W$_2$Se$_3$Te (space group P3m1, No. 156), substitutional vanadium impurity at the tungsten site (next to 6 Se), x_V = 12.5%
functional: rev-vdW-DF2
calculated largest spacing between adjacent energy levels near the Fermi level: 0.653 eV
calculated energy separation between the highest filled and lowest empty states: 0.000 eV

clinopyroxene MgGeO3 (space group C2/c)
functional: PET-MAD-S 1.6 (machine-learned potential)
cell volume per atom: 11 Å³/atom
measured: volume = 10.88 Å³/atom (293 K, diffraction)